Calculated properties

Calculations on SrCaTiO4 (space group I4mm, No. 107) (-2% equibiaxial strain in (001)) with PBE yield a relative change in the (001) interplanar spacing of 1.459 %.
With PBE, we obtain for YScInN3 (space group Imm2) (remark: doubtful) a harmonic average of the effective mass of holes over crystal directions of 0.646 m_e.
Calculations on PdZnP4 (space group Pc, No. 7) (uniaxially strained by -1% along [001]) with PBEsol yield an a of 5.947 angstrom, a b-axis length of 4.860 angstrom, a lattice parameter c of 7.487 angstrom, a volumetric mass density of 4.928 g/cm³, a mean nearest-neighbour (NN) spacing of 2.248 angstrom and a distance from phosphorus to the closest atom in its first coordination shell of 2.204 angstrom.
Calculations on Sn2ZrSe3Te3 (space group P3m1, No. 156) with LDA yield an electronic DOS in a window of about ±0.2 eV centered on the Fermi energy of 0.323 states/eV per atom.
Calculations on an atomically thin sheet of In6Se5S with r²SCAN+D3(BJ) yield a calculated E_g (direct) of 2.138 eV.
Calculations on RuNbO4 (space group Cmmm, No. 65) (+2% equibiaxial strain in (001)) with PBE yield an electronic DOS in a window of about ±0.2 eV centered on the Fermi energy of 0.551 states/eV per atom, a spin polarization near E_F of -40.58 %, a max. atomic spin moment m_s of 0.765 Bohr magnetons and a mean in-plane normal stress in the tension-positive convention of 2.976 GPa.
With vdW-DF-cx, we obtain for NaMnBi (space group P4/nmm) (+0.75% biaxial strain in the (110) plane) a calculated bandgap of 0.4 eV.
Calculations on TaVSe5 (space group C2/m, No. 12) with PBE+U yield an electronic DOS in a window of about ±0.4 eV centered on the Fermi energy of 0.407 states/eV per atom, a spin polarization near E_F of 30.67 % and a max. atomic spin moment m_s of 1.819 Bohr magnetons.
Calculations on ScMgBiSb (space group P4/nmm) with PBE yield a mean atomic volume of 25 A^3/atom.
Calculations on Ruddlesden–Popper Li2La2Ti3O10 (+0.75% equibiaxial strain in (110)) with PBEsol yield a mean atomic volume of 11 A^3/atom.
With PBE, we obtain for Nb2CN (space group Amm2, No. 38) a mean atomic volume of 11 A^3/atom.
Calculations on CuGaF2Cl2 (space group P4mm) (on the lattice of CuInF2Cl2) with LDA (remark: doubtful: it relaxed to a cell whose proportions differ from the given one's by over 8%) yield a calculated bandgap of 0.0 eV.
With PBE+D3(BJ), we obtain for Ga4SeS3 (space group P3m1) (+0.75% biaxial strain in the (0001) plane) a harmonic average of the effective mass of holes over crystal directions of 0.331 m_e, an E_strain of 0.793 meV/atom and a mean in-plane normal stress in the tension-positive convention of 0.906 GPa.
As measured, ZnO (P63mc) has a volume of 11.90 Å³/atom (293 K, diffraction). With PET-MAD-S 1.6+D3(BJ) (machine-learned potential), we obtain for BCT-zinc monoxide a mean atomic volume of 12 A^3/atom.
Calculations on strontium boride (space group Pm-3m, No. 221) with PBEsol yield a mean atomic volume of 10 A^3/atom.
Calculations on Mn3SbF12 (space group Im-3m, No. 229) with PBE+U yield a calculated gap between occupied and unoccupied bands at the sampled k-points (may overestimate the band gap, reported as 0 below 0.1 eV) of 0.00 eV.
Calculations on an atomically thin sheet of BO2N (uniaxial strain of +0.5% in the sheet plane, transverse to the shortest primitive vector) with rev-vdW-DF2 (remark: doubtful) yield a CBM depth below vacuum of 7.4 eV.
With SevenNet-l3i5 (machine-learned potential), we obtain for Pt2Cu3Al3 (space group P-6m2) (remark: without LO-TO splitting) a top zone-centre optical mode of 364 cm-1.
With PET-OMat-S (machine-learned potential), we obtain for Zn7Se2Te5 (space group R3m, No. 160) (-0.8% equibiaxial strain in (0001)) a mean atomic volume of 28 A^3/atom.
With SevenNet-l3i5 (machine-learned potential), we obtain for stannous sulfide (space group Pnma, No. 62) (uniaxially strained by -1% along [001]) a lowest Γ-point phonon frequency excluding acoustic modes (imaginary reported as negative) of 23.81 cm-1.
As measured, NiSi2 (cubic, Fm-3m) has a density of 4.83 g/cm³ (298 K). With PBE, we obtain for nickel disilicide (space group I4/mmm, No. 139) a volumetric mass density of 4.943 g/cm³, a mean nearest-neighbour (NN) spacing of 2.335 angstrom, an a of 3.313 angstrom, a lattice parameter c of 7.031 angstrom and a shortest interatomic distance involving Ni of 2.335 angstrom.
With SevenNet-0 (machine-learned potential), we obtain for CrTiC2 (space group R-3m, No. 166) a lowest Γ-point phonon frequency excluding acoustic modes (imaginary reported as negative) of 65.67 cm-1.
When Co2Si (Pnma) is measured, the volume is 10.89 Å³/atom (diffraction). Calculations on dicobalt silicide (space group Fm-3m, No. 225) with PBEsol yield a mean atomic volume of 12 A^3/atom.
Calculations on SrVN2 (space group P2_1/c, No. 14) with vdW-DF-cx (remark: doubtful) yield a mean atomic volume of 15 A^3/atom.